## α-silicon nitride
DFT-PBEsol results
atomic volume: 10.5 Å³/atom
lab value: volume = 10.49 Å³/atom (diffraction)

## Hf2VS6 (C2/m, no. 12), (010) in-plane biaxial strain of +2.4%
PBE+D3(BJ) results
atomic volume: 20.7 Å³/atom

## VTaO4 (I41md), +1% biaxial strain in the (001) plane
PET-OMat-S (machine-learned potential) results
atomic volume: 11.7 Å³/atom

## CsCl-type ThBi
DFT-PBEsol results
atomic volume: 29.3 Å³/atom

## TaMo3C4 (Cmmm, no. 65)
DFT-PBE results
atomic volume: 10.6 Å³/atom

## TiVO4 (Pnc2, no. 30), (100) in-plane biaxial strain of -1.2%
MACE-MPA-0 (machine-learned potential) results
atomic volume: 10.3 Å³/atom

## Y2Al5GaN8 (P4/mmm)
DFT-PBEsol results
atomic volume: 10.4 Å³/atom

## half-Heusler TiCoAs (F-43m, no. 216), pressure: 2.5 GPa
DFT-PBEsol results
atomic volume: 14.0 Å³/atom

## SmYAu2Bi4 (P4mm, no. 99)
MACE-MPA-0 (machine-learned potential) results
atomic volume: 27.1 Å³/atom

## ordered Sn0.2Ge0.4Si0.4 (R3m, no. 160), pressure: 2 GPa
DFT-r2SCAN results
atomic volume: 23.3 Å³/atom

## ordered CdS0.25Se0.5Te0.25 (P3m1, no. 156)
DFT-r2SCAN results
atomic volume: 29.5 Å³/atom

## CsBiSeTe (Pmm2)
DFT-PBEsol results
atomic volume: 50.3 Å³/atom

## K4P3Br3 (Cm)
SevenNet-0 (machine-learned potential) results
atomic volume: 40.0 Å³/atom

## GaScAl2O6 (Pmma, no. 51), Pmma-ordered, unlike-pair fraction 33%
DFT-PBEsol results
atomic volume: 9.4 Å³/atom

## HfSnSe4 (P-3m1, no. 164)
PBE+D3(BJ) results
atomic volume: 25.0 Å³/atom

## SrGaAl2Si (P-3m1, no. 164), uniaxial [1-100] strain of -1%
PET-MAD-S 1.6 (machine-learned potential) results
atomic volume: 23.2 Å³/atom

## Ir2PtNiSi4 (Pm), -2.4% biaxial strain in the (100) plane
PET-OMAD-S (machine-learned potential) results
atomic volume: 13.5 Å³/atom

## Cs2SnBrClI4 (I4mm), -1.5% biaxial strain in the (001) plane
DFT (LDA) results
atomic volume: 35.2 Å³/atom

## Al8C3Sn3 (C2/m), at 5 GPa
PET-OMAD-S (machine-learned potential) results
atomic volume: 16.4 Å³/atom

## Pd3Ru2NiSi3 (Pm, no. 6)
vdW-DF-C09 results
atomic volume: 13.4 Å³/atom

## MnCdTe2 (R3m, no. 160), spin-unpolarized
DFT-PBE results
atomic volume: 28.9 Å³/atom

## ordered InP0.6As0.4 (R3m, no. 160)
GFN1-xTB (tight binding) results
atomic volume: 27.1 Å³/atom

## zinc metasilicate (R32, no. 155), (0001) in-plane biaxial strain of +1%
MACE-MPA-0 (machine-learned potential) results
atomic volume: 9.3 Å³/atom
lab value: unstrained ZnSiO3 (C2/c): volume = 11.05 Å³/atom (diffraction)

## ordered InP0.2As0.4Sb0.4 (R3m, no. 160)
DFT (LDA) results
atomic volume: 29.3 Å³/atom